DFT results

- Pb2SeTe in P-3m1: SG4 (remark: without LO-TO splitting) highest-frequency Γ mode without LO–TO splitting 124 1/cm
- lanthanum copper tin sulfide LaCuSnS3 in P2_1/m: HSEsol computed direct gap Eg,dir 2.160 eV
- intermetallic Au4AgIn in C2/m: WC DOS within ~0.2 eV of EF 0.319 states/eV per atom
- zirconium aluminum boride ZrAl2B6 in R-3m: HSE06 hybrid DFT (remark: doubtful: it includes the strain energy of another functional's geometry) formation enthalpy -0.29 eV per atom
- Ca3AlO4F in I4/mcm: DFT (PBEsol) bulk modulus K 111 GPa
- actinium lutetium oxide AcLu3O6 in Cm: r2SCAN meta-GGA bulk modulus K 145 GPa
- Sc4SiGeS2 in I-4m2, on the lattice of Y4SiGeS2: HSE06 hybrid DFT DOS within ~0.2 eV of EF 0.061 states/eV per atom
- intermetallic NbFe5 in F-43m, at 6 GPa: optB86b-vdW total magnetic moment per atom 1.41 μB per atom
- Rb2Sr2AsSb in P4mm, on the lattice of Rb2Ca2AsSb: HSE06 hybrid DFT average nearest-neighbor distance ⟨dNN⟩ 3.225 Å, mean bond length between the Sr site and its 4 nearest neighbours 3.158 Å
- sodium gallium indium fluoride NaGaIn2F6 in R-3m: DFT-LDA direction-averaged hole mass mh (harmonic mean) 1.639 m_e
- intermetallic HfCuNi in I4mm: PET-OMat-S (machine-learned potential) G_Hill 57.20 GPa, VRH Young's modulus 151.8 GPa, C11 186.1 GPa, C12 136.1 GPa, C13 103.9 GPa, C33 261.5 GPa
- intermetallic Ti3NiRh2 in P4/mmm: PET-OMat-S (machine-learned potential) bulk modulus K 174 GPa
- yttrium aluminum nitride YAlN2 in C2/m: PET-OMAD-S (machine-learned potential) G_Hill 57.22 GPa, VRH Young's modulus 149.6 GPa, isotropic Poisson ratio (VRH) 0.307, longitudinal wave velocity of the polycrystalline aggregate 6.883 km s⁻¹, speed of sound (shear waves, polycrystal) 3.629 km s⁻¹, θD from elastic constants 504.2 K
- Mg2CdZnS4 in R3m: SevenNet-l3i5 (machine-learned potential) (remark: without LO-TO splitting) highest-frequency Γ mode without LO–TO splitting 380 1/cm
- InGaN2 in I-42d, -0.5% biaxial strain in the (001) plane: DFT (PBEsol) average volume per atom 13.2 Å3/atom
- copper zinc tin sulfide Cu2ZnSnS4 in I-4: DFT (PBEsol) average volume per atom 19.4 Å3/atom; vs measured: volume 20.02 Å³/atom (293 K, diffraction)
- Al7N2P4As in R3m: PET-OMat-S (machine-learned potential) (remark: without LO-TO splitting) highest-frequency Γ mode without LO–TO splitting 693 1/cm
- palladium silicide Pd2Si3 in P6_3/mmc, on the lattice of Ni2Si3: HSE06 hybrid DFT DOS within ~0.2 eV of EF 0.181 states/eV per atom
- LiNbOsPb in F-43m: DFT (PBEsol) bulk modulus K 167 GPa
- intermetallic La4Mg3Ga in R-3m, +1.5% uniaxial strain along [1-100]: MACE-MPA-0 (machine-learned potential) energy relative to the unstrained structure 1.062 meV atom⁻¹, σ (uniaxial, tension positive) 0.750 GPa
- zirconium tantalum silicide ZrTa3Si2 in Fmm2: DFT (PBEsol) DOS within ~0.2 eV of EF 0.586 states/eV per atom, G_Hill 126.2 GPa, VRH Young's modulus 313.1 GPa, directionally averaged resistivity–mean free path product 13.61 10⁻¹⁶ Ω m², isotropic Poisson ratio (VRH) 0.240, longitudinal wave velocity of the polycrystalline aggregate 5.638 km s⁻¹
- ScNbP2 in R3m: optB88-vdW formation enthalpy -1.24 eV per atom
- intermetallic MoAg2Cu in I4/mmm, on the lattice of MoRh2Cu: HSE06 hybrid DFT DOS within ~0.2 eV of EF 0.563 states/eV per atom, average Fermi velocity 3.915 10⁵ m/s
- SrCaCuAl in Cm: r2SCAN meta-GGA DOS within ~0.4 eV of EF 0.799 states/eV per atom